First-principles data

Crystal	Space group	System	Method	Remark	Result	experiment
TiO2	P-31m	-	hybrid DFT (HSE06)	-	calculated bandgap 3.41 eV	TiO2 (phase not stated): band gap = 3.2 eV (bulk)
Tl2CuZnScSe4	R3m, rhombohedral	-	hybrid DFT (HSE06)	-	calculated smallest direct gap 1.61 eV	-
alpha-lithia	-	-	DFT (r2SCAN)	-	electron DOS mass 1.12 m_0; m*_DOS,h 7.17 m_0; smallest principal value of the conduction-band effective mass tensor 0.52 m_0; largest principal value of the conduction-band effective mass tensor 0.52 m_0; splitting between the spin-up and spin-down conduction band minima 0.00 eV; minimum splitting between the top two valence bands near the VBM 0.00 eV	-
Rb6PdGe2S8	C2/m, monoclinic	-	hybrid DFT (HSE06)	-	calculated smallest direct gap 2.85 eV; calculated E_gap with SO coupling 2.73 eV	-
Li6Hf2Zr5TiNi8In6Pb2	R3m, rhombohedral	-	Boltzmann equation in r2SCAN	-	ratio of coherence conductivity κc to total lattice thermal conductivity κL at 300 K (BTE with the r2SCAN functional) 3.24 %; ratio of maximum to minimum directional lattice thermal conductivity at 300 K from the Boltzmann transport equation with the r2SCAN functional 1.81; r2SCAN BTE phonon thermal conductivity κph in the direction of poorest heat conduction at 300 K 3.50 W/(m·K); r2SCAN BTE mode-averaged phonon linewidth normalized by frequency at 300 K 0.47 %; average lattice thermal conductivity at 300 K from the Boltzmann transport equation with r2SCAN 5.39 W/(m·K)	-
(0 1 0)-oriented Cd2GaAsS2 surface	Cmc2_1, orthorhombic	-	r2SCAN+rVV10	-	ionization potential 5.74 eV	-
Ti2GeN	P6_3/mmc, hexagonal	-	DFT (r2SCAN)	-	volume 12.7 Å^3/atom	-
Li5CuBi2	P-4m2	(112) surface	DFT (r2SCAN)	-	surface energy σ 0.48 J/m^2	-
wurtzite aluminum antimonide	-	temperature: 300	r2SCAN+rVV10	-	phonon thermal conductivity κph in the direction where it is highest, from the Boltzmann equation with r2SCAN at 300 K 46.01 W/(m·K); average LTC at 300 K excluding isotope scattering, from r2SCAN Boltzmann transport calculations 46.90 W/(m·K); proportion of heat-carrying phonon scattering due to four-phonon interactions in an r2SCAN BTE calculation at 300 K 22.2 %; κ-weighted median phonon MFP (r2SCAN, BTE, 300 K) 270.4 nm; κ_lat along the a axis at 300 K from the phonon Boltzmann equation in r2SCAN 46.01 W/(m·K); κL along b at 300 K (r2SCAN, phonon BTE) 46.01 W/(m·K)	AlSb (F-43m): thermal conductivity = 57 W/(m K) (300 K, handbook value)
Bi2OS2	P4/nmm, tetragonal	carriers: holes	a thermal average over PBEsol's bands (fitted to HSE06's, with spin-orbit coupling)	-	m*h,cond (HSE06 bands) 0.251 m_0	-
YTh3C4	Cmmm, orthorhombic	-	DFT (PBEsol)	-	volume 17.8 Å^3/atom	-
NaZnGa3As2Se2	P3m1, trigonal	-	DFT (r2SCAN)	-	modulus of elasticity in shear 30 GPa; modulus of elasticity 76 GPa	-
Cs2HgCdF6	Fm-3m, cubic	-	DFT (PBEsol)	-	bulk modulus 60 GPa	-
CrB-type yttrium monosilicide	Cmcm, orthorhombic	-	r2SCAN, from the Fermi surface	-	mean free-carrier plasma frequency ωpl 3.83 eV	-
(0 0 1)-oriented Al3AsSe2S surface	Cm, monoclinic	-	r2SCAN+rVV10	may be polar	surface energy σ 0.82 J/m^2	-
Rb3HgO(PO4)	Cm, monoclinic	-	DFT (r2SCAN)	-	net spin moment 0.00 μB per atom	-
Hg2SiSe4	I4_1/a, tetragonal	-	r2SCAN+rVV10	-	ΔEf -0.29 eV per atom	-
InPS4	I-4, tetragonal	-	DD-r2SCANH with spin-orbit coupling	-	calculated bandgap 4.03 eV	band gap = 3.44 eV
LiC	Cmcm, orthorhombic	-	DFT (r2SCAN)	-	modulus of elasticity in shear 82 GPa; modulus of elasticity 194 GPa	-
Ta2SiO6	P4_2/mnm, tetragonal	temperature: 300, grain: 20	DFT (r2SCAN)	-	κph ∥ c (300 K, BTE, r2SCAN) 29.06 W/(m·K)	-
InMo3Re3Te8	R3, rhombohedral	-	r2SCAN+rVV10	-	volume 25.0 Å^3/atom	-
(1 0 0)-oriented MgTi3N4 surface	Pm-3m, cubic	-	DFT (r2SCAN)	-	surface energy σ 1.37 J/m^2	-
double perovskite La2MnTiO6	-	-	r2SCAN+U	without scattering by spins	κL along a at 300 K (BTE, r2SCAN+U) 3.75 W/(m·K); lattice thermal conductivity along the b axis at 300 K (BTE, r2SCAN+U) 2.82 W/(m·K); phonon thermal conductivity in the c direction at 300 K from the BTE with r2SCAN+U force constants 3.85 W/(m·K); largest principal value of the r2SCAN+U BTE lattice thermal conductivity tensor at 300 K 3.86 W/(m·K); κl,avg (300 K, isotopically pure, BTE, r²SCAN+U) 3.44 W/(m·K)	-
Sr2CoTeO6	P2_1/c, monoclinic	-	r2SCAN+U	-	electron DOS mass 0.43 m_0; m*_DOS,h 2.65 m_0; smallest vertical gap to the next band up among states near the conduction band edge 0.71 eV; smallest principal value of the conduction-band effective mass tensor 0.40 m_0; largest principal value of the conduction-band effective mass tensor 0.46 m_0; splitting between the spin-up and spin-down conduction band minima 0.00 eV	-
(11-22)-oriented Ti2Nb surface	P6/mmm, hexagonal	-	DFT (r2SCAN)	-	surface energy σ 2.11 J/m^2	-
Y2Hf3O9	P-1, triclinic	-	hybrid DFT (HSE06)	-	calculated smallest direct gap 5.79 eV; calculated E_gap with SO coupling 5.76 eV	-
Zn2BeTe3	Cc, monoclinic	-	hybrid DFT (HSE06)	-	volume 26.6 Å^3/atom	-
Zn8Bi3Sb13	P1, triclinic	temperature: 600, bands: hse06, carriers: electrons, doping: 19	AMSET without the carriers' screening of phonons (r2SCAN's bands fitted to HSE06's, with spin-orbit coupling)	-	inverse electron lifetime due to polar phonons in the impurity-free crystal at 600 K 16.0 per ps; AMSET-predicted Seebeck coefficient α at 600 K for 10¹⁹ cm⁻³ electron doping -433 μV K⁻¹	-
Mg4Se3S	P-43m, cubic	-	DFT (r2SCAN)	-	modulus of elasticity in shear 18 GPa; modulus of elasticity 50 GPa	-
CaV2O4	P2_1/c, monoclinic	-	r2SCAN+U	-	calculated smallest direct gap 1.24 eV	CaV2O4 (Pnma): optical gap = 0.07 eV (onset of optical conductivity, optical conductivity from reflectivity)
SrWO4	Ia-3d	temperature: 150	Boltzmann equation in r2SCAN+U	-	average frequency-normalised phonon broadening at 150 K from r2SCAN+U Boltzmann transport calculations 2.94 %	-
3C-SiC	F-43m	(331) surface	r2SCAN+rVV10	may be polar	surface energy σ 3.96 J/m^2	SiC (phase not stated): mean surface energy = 2.8 J/m² (ceramic)